Calculated properties

DFT (PBEsol) gives α-Fe a volume per atom of 10.9 A^3/atom. When Fe (Im-3m) is measured, the volume is 11.78 Å³/atom (diffraction). DFT (PBE) predicts that monoclinic Nd₂CoSiGe (C2/m) has a volume per atom of 21.2 A^3/atom. DFT (PBEsol) predicts that Cr3Si (Fm-3m) has a volume per atom of 11.2 A^3/atom. Experiment gives Cr3Si (Pm-3n) a volume of 11.81 Å³/atom (diffraction). DFT (PBE) predicts that monoclinic ordered Sn₀.₂Si₀.₁Ge₀.₇C (C2) has a volume per atom of 12.9 A^3/atom. PET-OMat-S (machine-learned potential) predicts that Cu5NiSn2 (Amm2) has a volume per atom of 14.1 A^3/atom. DFT (PBE) gives B1 MgSe a volume per atom of 20.9 A^3/atom. PET-OMat-S (machine-learned potential) gives orthorhombic TiNbSi₄ (Amm2) (under uniaxial strain of -1.5% in the [001] direction) a volume per atom of 14.6 A^3/atom. DFT (PBE) gives orthorhombic Pb₂SbVO₆ (Amm2) (biaxially strained by +1.5% in the (100) plane) a volume per atom of 19.9 A^3/atom. MACE-MPA-0 (machine-learned potential) predicts that Cd3Pb3S5Se (P3m1) has a volume per atom of 31.2 A^3/atom. DFT (PBEsol) predicts that orthorhombic Hf₃SnO₈ (Pmm2) has a volume per atom of 11.0 A^3/atom. DFT (PBEsol) gives rhombohedral ordered Ga₀.₂In₀.₈P₀.₈As₀.₂ (R3m) a volume per atom of 24.9 A^3/atom. MS2 predicts that orthorhombic TiNiSi₄ (Amm2) (4 GPa) has a volume per atom of 12.8 A^3/atom. DFT (PBEsol) predicts that rhombohedral V₃MoO₆ (R3) has a volume per atom of 9.7 A^3/atom. DFT (PBE) gives tetragonal VWO₅ (I4mm) (2.5 GPa) a volume per atom of 16.6 A^3/atom. SevenNet-l3i5 (machine-learned potential) predicts that trigonal SrCdZnAs₂ (P3m1) (biaxially strained by +3% in the (0001) plane) has a volume per atom of 25.8 A^3/atom. DFT (PBE) predicts that trigonal In₃PAs₂ (P3m1) (biaxially strained by -1.5% in the (0001) plane) has a volume per atom of 27.7 A^3/atom.